First-principles data

Compound	Space group	Case	Theory	Remark	Formation energy [eV/atom]	measured
Pt8Ni	I4/mmm	-	PBEsol	-	-0.02	-
W2RuNi	I4/mmm	-	MS1	doubtful: it includes the strain energy of another functional's geometry	0.00	-
HfTiPt3	Cmcm	-	PBEsol	-	-1.01	-
Rb2LiCdF6	Fm-3m	-	LDA	-	-2.56	-
Pt6Cu5Al	Cmmm	-	r2SCAN	-	-0.38	-
CsPbI3	Cmcm	-	TPSS	doubtful: it includes the strain energy of another functional's geometry	-1.14	CsPbI3 (Pnma): formation enthalpy -538.9 kJ/mol (solution calorimetry in DMSO)
ordered InSe0.75S0.25	P2/m	-	rVV10	-	-0.51	-
LaRhGeO	P4/nmm	-	r2SCAN	-	-2.11	-
NiPtAl	Pnma	-	r2SCAN	-	-0.77	-
Ta9Nb2	C2/m	-	HSE06	doubtful: it includes the strain energy of another functional's geometry	-0.01	-
IrCoPtAl	P4mm	-	SCAN+rVV10	doubtful: it includes the strain energy of another functional's geometry	-0.62	-
Li3NbO4	Pmn2_1	-	LDA	doubtful: it includes the strain energy of another functional's geometry	-2.71	-
Au5BiS4	P-1	-	PBEsol	-	-0.04	-
ordered Y2NBr0.5Cl2.5	Cm	-	r2SCAN	-	-2.43	-
TiPdAu	I4mm	-	r²SCAN+SOC	-	-0.66	-
CsKO	C2/m	-	MACE-MPA-0 (machine-learned potential)	-	-1.06	-
TaNO	I41md	-	PBEsol	-	-1.93	-
Y3RuAl3Sn2	P-62m	-	r²SCAN+SOC	doubtful: it includes the strain energy of another functional's geometry	-0.76	-
Cs4RhO4	C2/m	-	LDA	doubtful: it includes the strain energy of another functional's geometry	-1.36	-
ZrNb4Mn5	P4/mmm	-	PBEsol	-	-0.14	-
InGa5Se2S4	Cm	free-standing 2D crystal, 1 ML	LDA	doubtful: it includes the strain energy of another functional's geometry	-0.60	-
V3Se	Pm-3n	-	RPA@r²SCAN	-	-0.29	-
KZn4Bi3	R-3m	-	HSE06	doubtful: it includes the strain energy of another functional's geometry	-0.08	-
FeRuAl6	Pmn2_1	-	SevenNet-0 (machine-learned potential)	-	-0.44	-
TiPd4	I4/m	-	r2SCAN	-	-0.49	-
Ti2CuAl3	P3m1	-	PBEsol	-	-0.15	-
Y3Ir	Pnma	-	HSE06	doubtful: it includes the strain energy of another functional's geometry	-0.65	-
ordered ZnSe0.5Te0.5	Cm	-	LDA	doubtful: it includes the strain energy of another functional's geometry	-0.52	-
W3MoCr2	P4/mmm	-	PBEsol	-	0.05	-
NiVO4	C2/c	-	r2SCAN	-	-1.86	-
ZnSnPSb	Cc	-	PET-MAD-S 1.6 (machine-learned potential)	-	-0.17	-
CaZn2GaAl	I-4m2	-	r²SCAN+SOC	doubtful: it includes the strain energy of another functional's geometry	-0.36	-